Calculated properties

formula & symmetry & system & method & remark & result & measured \\
\hline
ScLuLa2O6 (11-20) surface & #156 & 5.6 Å thick layer & HSE06 hybrid DFT & - & surface energy σ 1.09 J/m^2 & - \\
ZnRh5 (101) surface & #123 & 10.5 Å thick layer & r2SCAN+D3(BJ)-ATM & - & density of states within about 0.2 eV of the Fermi energy 1.307 states/eV per atom & - \\
Ti6CN2O3 & P-1 & neutral C-on-N antisite, 36-atom cell & DFT-LDA & - & density of states within about 0.4 eV of the Fermi energy 0.411 states/eV per atom & - \\
Al4CoRh2 & #123 & nickel dopant on a rhodium site (Ni(Rh)) (site 1 of 2), 1-in-8 replacement & PBEsol+SOC & - & density of states within about 0.4 eV of the Fermi energy 0.466 states/eV per atom; total magnetic moment per cell 0.568 Bohr magnetons; largest local magnetic moment (spin contribution) 0.514 Bohr magnetons; largest absolute orbital contribution to an atom's magnetic moment 0.018 Bohr magnetons & - \\
InPt5 & - & (010)-cut slab, approximately 8 Å thick, {110} in cubic notation, with gold replacing the outermost platinum & r2SCAN meta-GGA & - & vacuum work function 5.12 eV & - \\
NiPtSb4 & #10 & neutral vacancy on the nickel sublattice (V(Ni)), 24-atom cell, chemical potentials of the pure elements & DFT (PBEsol) & - & energy of formation 1.85 eV & - \\
Ga4Rh3IrLa2 & #21 & yttrium dopant on a lanthanum site (Y(La)), 1-in-6 replacement & r2SCAN meta-GGA & - & cell length a 6.074 Å; b lattice parameter 6.082 Å; cell parameter along the c axis 10.08 Å; average bond length at the dopant site (18 nearest neighbors) 3.336 Å; relative change in mean atomic volume -1.022 % & - \\
RuNi2Cu2Al5 & - & (110) film, about 8 Å thick (on the ordered crystal's own axes), with Ti for the outermost Al & HSE06 hybrid DFT & - & computed bandgap energy 0.00 eV & - \\
CrCuBaAs2 (100) surface & #119 & 6.1 Å thick layer & HISS & - & density of states within about 0.2 eV of the Fermi energy 0.202 states/eV per atom; largest local magnetic moment (spin contribution) 3.523 Bohr magnetons & - \\
SnSr2O4 & #64 & niobium dopant on a tin site (Nb(Sn)), 1-in-4 replacement & DD-RSH-CAM & - & computed widest band gap in the vicinity of the Fermi level 3.486 eV; computed E_LUMO − E_HOMO 3.012 eV; total magnetic moment per cell 1 Bohr magnetons; largest local magnetic moment (spin contribution) 0.570 Bohr magnetons & undoped SnSr2O4 (Cmce): optical gap = 4.6 eV (roughly, at an unstated temperature, by optical absorption) \\
Te2As2Se & R-3m & - & PBEsol+D3(BJ) & - & me* 0.08 m_0 & - \\
TiNb2C3 & #12 & nitrogen dopant on a carbon site (N(C)) (site 1 of 2), 1-in-18 replacement & HSE06 hybrid DFT & - & energy of substitution -1.23 eV & - \\
Ga7P6Sb & #160 & neutral antimony-on-gallium antisite defect (Sb(Ga)) (site 4 of 7), 42-atom cell, chemical potentials of the pure elements & optB86b-vdW & doubtful: it includes the strain energy of another functional's geometry & energy of formation 2.87 eV & - \\
Mo2YLaN6 & #6 & - & HSE06 hybrid DFT & - & calculated density 5.238 g/cm^3; average nearest-neighbor distance 1.948 Å; cell length a 5.650 Å; b lattice parameter 3.765 Å; cell parameter along the c axis 7.926 Å; ∠(a, c) of the conventional cell 108.7 deg & - \\
Al2InTi3 & #123 & molybdenum dopant on a titanium site (Mo(Ti)) (next to 8 Al and 4 Ti), 1-in-12 replacement & TM & doubtful: it includes the strain energy of another functional's geometry & energy of substitution 0.45 eV & - \\
Cu2YLiP2 & - & (10-10)-cut slab, ≈14 Å thick, Cu → Au substitution at the outermost Cu sites & r2SCAN meta-GGA & - & vacuum work function 4.29 eV & - \\